Computed values

Compound; Symmetry; System; observed; Method; Result
calcite-type AlBO3; R-3c; -; -; HSE06 hybrid DFT; theoretical minimum direct band gap 8.05 eV
GaAg2IO6; R-3, rhombohedral; -; -; HSE06 hybrid DFT; theoretical minimum direct band gap 0.91 eV
NbY2S5; P1, triclinic; -; -; r²SCAN+rVV10; theoretical minimum direct band gap 0.14 eV
Mn2Mg3Ge2Te7; P3m1, trigonal; -; -; HSE06 hybrid DFT; theoretical minimum direct band gap 1.73 eV
Fe2BaS4; I422, tetragonal; -; -; HSE06 hybrid DFT; theoretical minimum direct band gap 2.78 eV
NiN2O2F4; P2_1/c, monoclinic; -; -; HSE06 hybrid DFT; theoretical minimum direct band gap 2.75 eV
Ba4LiB3N6; Im-3m, cubic; -; -; r2SCAN meta-GGA; theoretical minimum direct band gap 2.98 eV
W2MoN6; P-62m; -; -; HSE06 hybrid DFT; theoretical minimum direct band gap 1.77 eV
CuThAsSe; P3m1, trigonal; -; -; HSE06 hybrid DFT; "theoretical minimum direct band gap 2.17 eV; theoretical Eg (with SOC) 1.51 eV"
iron(II) oxide; I-4m2, tetragonal; -; -; r²SCAN+U; theoretical minimum direct band gap 0.96 eV
vanadium pentoxide; F-43m, cubic; -; V2O5 (Pmmn): smallest direct gap = 2.3 eV (powder, diffuse reflectance); r²SCAN+rVV10; theoretical minimum direct band gap 1.28 eV
GaInS3; Cc, monoclinic; -; GaInS3 (P61): band gap = 2.73 eV (imaging spectroscopic ellipsometry); HSE06 hybrid DFT; "theoretical minimum direct band gap 2.41 eV; theoretical Eg (with SOC) 2.41 eV"
Bi2Au3K3; R-3m, rhombohedral; -; -; HSE06 hybrid DFT; "theoretical minimum direct band gap 1.23 eV; theoretical Eg (with SOC) 0.77 eV"
lanthanum niobate; P2_1/c, monoclinic; -; "LaNbO4 (C2/c): optical gap = 4.35 eV (from a fit that allows for excitons, at an unstated temperature, by diffuse reflectance, on a powder); LaNbO4 (monoclinic, C2/c): density = 5.906 g/cm³ (powder, X-ray density, XRD unit cell)"; r²SCANh; "theoretical minimum direct band gap 4.82 eV; D_calc 5.76 g cm⁻³; signed distance to the hull of all other phases (positive above) 94 meV/atom"
gold monosulfide; C2/m, monoclinic; spin-restricted; -; r²SCAN+rVV10; theoretical minimum direct band gap 1.32 eV
MgB12H9; C2; -; -; r2SCAN meta-GGA; theoretical minimum direct band gap 3.64 eV